DFT results

## SnGeTe2 (space group Cm), biaxially strained by -1.5% in the (100) plane
PET-OMAD-S (machine-learned potential) results
atomic volume: 28.1 A^3/atom

## cubic antiperovskite Cu3PdN, biaxially strained by +3% in the (110) plane
DFT (PBE) results
atomic volume: 12.1 A^3/atom

## Pb2TiTaO6 (space group P4/mmm)
DFT (PBE) results
atomic volume: 13.1 A^3/atom

## NiHf2 (space group Fm-3m)
DFT (LDA) results
atomic volume: 18.6 A^3/atom
measured: NiHf2 (I4/mcm): volume = 17.95 Å³/atom (diffraction)

## CoAg2Al (space group R-3m)
DFT (PBE) results
atomic volume: 15.7 A^3/atom

## CdZnTe2 (space group P3m1)
PBE+D3 results
atomic volume: 32.0 A^3/atom

## Ga3Al4P2As5 (space group Cm)
GFN1-xTB (tight binding) results
atomic volume: 22.3 A^3/atom

## ZrWN2 (space group P4/mmm)
DFT (PBEsol) results
atomic volume: 10.8 A^3/atom

## BaNaAgSnSe4 (space group C2), P = 2 GPa
DFT (PBE) results
atomic volume: 28.2 A^3/atom

## SnCdO2 (space group P21/m)
PBE+D3(BJ) results
atomic volume: 17.2 A^3/atom

## Pt2GeSi (space group P21/m)
DFT (PBE) results
atomic volume: 16.2 A^3/atom

## As2TaNb3Ge4Sb2 (space group I4mm)
DFT (PBEsol) results
atomic volume: 17.7 A^3/atom

## TaNbW2S8 (space group Cmmm)
GFN1-xTB (tight binding) results
atomic volume: 18.9 A^3/atom

## rubidium auride (space group Pm-3m)
revPBE results
atomic volume: 36.5 A^3/atom
measured: volume = 34.41 Å³/atom (293 K, diffraction)

## AlNbO4 (space group Cmmm), +1% biaxial strain in the (001) plane
PET-OMat-S (machine-learned potential) results
atomic volume: 10.9 A^3/atom

## Ge7Si (space group P3m1), -1.5% uniaxial strain along [11-20]
DFT (r2SCAN) results
atomic volume: 22.3 A^3/atom

## PdIn (space group Pm-3m)
DFT (PBEsol) results
atomic volume: 17.1 A^3/atom

## FeCoNiAl (space group P4mm)
SevenNet-l3i5 (machine-learned potential) results
atomic volume: 11.6 A^3/atom

## BaSnPCl (space group R3m)
PET-OMat-S (machine-learned potential) results
atomic volume: 34.1 A^3/atom

## La2MgIn9 (space group P-3m1), biaxially strained by -1.5% in the (0001) plane
DFT (r2SCAN) results
atomic volume: 25.8 A^3/atom

## MgTiNi2Bi2 (space group R3m), biaxially strained by +1% in the (0001) plane
PET-MAD-S 1.6 (machine-learned potential) results
atomic volume: 19.2 A^3/atom

## murdochite-type Ni6MnO8, -0.5% [110] uniaxial strain
DFT (PBE) results
remark: not the ground state
atomic volume: 9.8 A^3/atom
measured: unstrained Ni6MnO8 (Fm-3m): volume = 9.60 Å³/atom (diffraction)

## V3Mn3Pb2 (space group Pm)
DFT (PBEsol) results
atomic volume: 14.9 A^3/atom

## VNiP (space group F-43m)
DFT (r2SCAN) results
atomic volume: 13.3 A^3/atom

## Sr2TiSnO6 (space group P4/mmm)
rVV10 results
atomic volume: 13.1 A^3/atom

## chromium diselenide (space group P63/mmc), biaxially strained by +1% in the (0001) plane
rev-vdW-DF2 results
atomic volume: 19.1 A^3/atom

## rhombohedral KNbO3 (space group R3m)
PET-OMAD-S (machine-learned potential) results
atomic volume: 12.9 A^3/atom
measured: KNbO3 (P4mm): volume = 12.98 Å³/atom (diffraction)

## NaAgO (space group F-43m)
WC results
atomic volume: 14.7 A^3/atom
measured: NaAgO (I-4m2): volume = 17.37 Å³/atom (diffraction)

## Co6GeSi5 (space group Pmm2)
DFT (PBEsol) results
atomic volume: 11.1 A^3/atom

## AlB5N6 (space group Amm2)
PBE+D3(BJ) results
atomic volume: 9.8 A^3/atom

## 4H-carborundum, P = 3 GPa
DFT (r2SCAN) results
atomic volume: 10.3 A^3/atom
measured: SiC (27-layer polytype, R3m) at ambient pressure: volume = 10.34 Å³/atom (diffraction)

## Bi3Se4 (space group R-3m), +0.8% [11-20] uniaxial strain
GFN1-xTB (tight binding) results
atomic volume: 25.8 A^3/atom
measured: unstrained Bi3Se4 (R-3m): volume = 29.67 Å³/atom (diffraction)